A free-standing 2D crystal of tetradymite-type Bi2Te2Se (layer count 1) was studied in r2SCAN, where its hole effective mass (harmonic mean over directions) equals 0.341 m0. Within PBE, the IrCuAl2(10-10) surface [P63mc, hexagonal] (10.8 Å slab) (remark: doubtful: it includes the strain energy of another functional's geometry) is found to have a surface formation energy of 1.85 J/m². the HfSnO4(110) surface [I41md, tetragonal] (7.2 Å slab) was studied in HSE06@PBE, where its VBM depth below vacuum equals 8.96 eV. Experiment gives GaAs (F-43m) a formation enthalpy of -71 kJ/mol (298 K). SC16 GaAs was studied in PET-OMAD-S+D3(BJ) (machine-learned potential), where its heat of formation equals -0.17 eV/atom. the NbW2(010) surface [Fmmm, orthorhombic] (6.8 Å slab) was studied in PBE, where its surface formation energy equals 3.02 J/m². Li substituting for Sn in SnSb2Se2Te2 [R3m] (1 in 4) was studied in LDA (remark: doubtful: it includes the strain energy of another functional's geometry), where its energy of substitution equals -0.92 eV. CuAl3 [P4/mmm, tetragonal] was studied in PBE (remark: doubtful: the k-mesh, or the interpolation on it, may be too coarse), where its DOS within ~0.2 eV of E_F equals 0.293 states/eV per atom. Measurements on SnO2 (P42/mnm) find an electron affinity of 4.3 eV. Within PBE+D3, the (100) surface of rutile SnO2 [P42/mnm] (11.9 Å film) is found to have an E_vac − E_CBM of 7.10 eV. Within r2SCAN, the (100) surface of Al2SeS [Pmn21] (5.6 Å film) (remark: doubtful: it includes the strain energy of another functional's geometry) is found to have a surface formation energy of 0.71 J/m². Within MACE-MPA-0 (machine-learned potential), ScAl3O6 [Cm, monoclinic] is found to have a largest normal-mode wavenumber at the simulation cell's Brillouin-zone center of 792.3 cm-1. Within PBEsol, a (10-10) surface slab of Pt2Al3 (about 11 Å thick, with silicon in place of the outermost aluminum) is found to have an electron work function of 4.92 eV. When Rb2PtI6 (Fm-3m) is measured, the optical gap is 1.33 eV (powder). vacancy-ordered double perovskite Rb2PtI6 was studied in HSE06@PBE, where its theoretical band-gap energy equals 0.96 eV. In the lab, Si (Fd-3m) shows a band gap of 1.14 eV (undoped). the Si(111) surface (12.6 Å slab, dangling bonds saturated with H) was studied in HSEsol, where its theoretical band-gap energy equals 1.53 eV. The (11-20) surface of ZrNbN2 [P-6m2] (9.2 Å film) was studied in r2SCAN (remark: doubtful: it includes the strain energy of another functional's geometry), where its surface formation energy equals 2.47 J/m². A (001) surface slab of Ti2Ag (about 12 Å thick, with zirconium in place of the outermost titanium) was studied in LDA, where its electron work function equals 4.41 eV. Within PBEsol, the NaCoF4(010) surface [Cmmm, orthorhombic] (7.1 Å slab) is found to have an E_vac − E_CBM of 7.03 eV. Within HSE06@PBE, the MgHf2O5(001) surface [Cmcm, orthorhombic] (10.4 Å slab) is found to have a theoretical band-gap energy of 5.16 eV. When HfO2 (phase not stated) is measured, the electron affinity is 2.5 eV. Within PBE, the (001) surface of anatase HfO2 [I41/amd] (10.6 Å film) is found to have an E_vac − E_CBM of 2.24 eV. Hf3S4Se2 [C2/m] was studied in PBE0@PBE, where its theoretical band-gap energy equals 2.09 eV. Within r2SCAN, a V_Si^{×} center in LuScSi2O7 [C2, monoclinic] (calculated in a cell of 33 atoms) is found to have a cell spin magnetic moment of 4 μB and a maximum spin magnetic moment on a single atom of 0.871 μB. the ordered Hf0.5Zr0.5O2(010) surface [Pmmn, orthorhombic] (5.4 Å slab) was studied in HSE06@PBE, where its theoretical E_g (direct) equals 4.393 eV. Within PBE+D3(BJ), a sheet of alpha-HgI2 [P42/nmc] (3 layers) is found to have a VBM depth below vacuum of 5.95 eV. the InAlAsSb(11-20) surface [P3m1, trigonal] (10.8 Å slab) was studied in r2SCAN, where its theoretical E_g (direct) equals 1.228 eV. Within WC, a Zr_Mo^{×} center in ZrMoN2 [P-6m2, hexagonal] (calculated in a cell of 36 atoms) is found to have a DOS within ~0.4 eV of E_F of 0.248 states/eV per atom.